Calculated properties

When Cd2Sn2As2BiSb (#5) (0.5 GPa) is calculated with r²SCAN (remark: without LO-TO splitting), the highest Γ-point phonon frequency is 205 cm-1.
We ran HSE on TaFeIrAl (#216) (remark: without LO-TO splitting) and found that its highest Γ-point phonon frequency is 301 cm-1.
When ordered Hg0.25Zn0.75Se (#215) is calculated with PET-OMAD-S (machine-learned potential) (remark: without LO-TO splitting), the highest Γ-point phonon frequency is 210 cm-1.
We ran MACE-MPA-0 (machine-learned potential) on Nb3V3C5N (#123) (remark: without LO-TO splitting) and found that its highest Γ-point phonon frequency is 652 cm-1.
When Pb2CdI6 (P-31m) (at 3 GPa) is calculated with LDA (remark: without LO-TO splitting), the highest Γ-point phonon frequency is 143 cm-1.
We ran PET-MAD-S 1.6 (machine-learned potential) on Zr3Ti3Ge2As (#189) (+1% equibiaxial strain in (0001)) (remark: without LO-TO splitting) and found that its highest Γ-point phonon frequency is 282 cm-1.
When CsNaZrF6 (#149) is calculated with r²SCAN (remark: without LO-TO splitting), the highest Γ-point phonon frequency is 568 cm-1.
We ran r²SCAN on BaRh2GaAs (I4mm) (+0.5% biaxial strain in the (100) plane) (remark: without LO-TO splitting) and found that its highest Γ-point phonon frequency is 261 cm-1.
Experimentally, unstrained CuAlO2 (delafossite, R-3m) has a highest zone-centre phonon of 767 cm⁻¹ (powder, Raman spectroscopy). We ran r²SCAN on 2H-CuAlO2 (+1.6% equibiaxial strain in (10-10)) (remark: without LO-TO splitting) and found that its highest Γ-point phonon frequency is 840 cm-1.
When MgBeZn4Te6 (#156) is calculated with r²SCAN (remark: without LO-TO splitting), the highest Γ-point phonon frequency is 467 cm-1.
In the lab, HfSiO4 (I41/amd) shows a highest zone-centre phonon of 1018 cm⁻¹ (Raman spectroscopy). We ran GGA-PBEsol on hafnon (HfSiO4) (remark: without LO-TO splitting) and found that its highest Γ-point phonon frequency is 1017 cm-1.
In experiments on unstrained CuInS2 (I-42d), the highest zone-centre phonon is 328 cm⁻¹ (infrared spectroscopy). When roquesite (CuInS2) (-3% equibiaxial strain in (001)) is calculated with r²SCAN (remark: without LO-TO splitting), the highest Γ-point phonon frequency is 333 cm-1.
We ran r²SCAN on ZrZnGa2 (P4/mmm) (remark: without LO-TO splitting) and found that its highest Γ-point phonon frequency is 242 cm-1.
We ran r²SCAN on LaAuSO2 (#4) (-2.4% equibiaxial strain in (001)) (remark: without LO-TO splitting) and found that its highest Γ-point phonon frequency is 581 cm-1.
We ran GFN1-xTB (tight binding) on Be3ZnSeTe3 (Pm) (+2% biaxial strain in the (100) plane) (remark: without LO-TO splitting) and found that its highest Γ-point phonon frequency is 644 cm-1.
When Sr2Au (#58) (+1.2% equibiaxial strain in (010)) is calculated with GGA-PBEsol (remark: without LO-TO splitting), the highest Γ-point phonon frequency is 131 cm-1.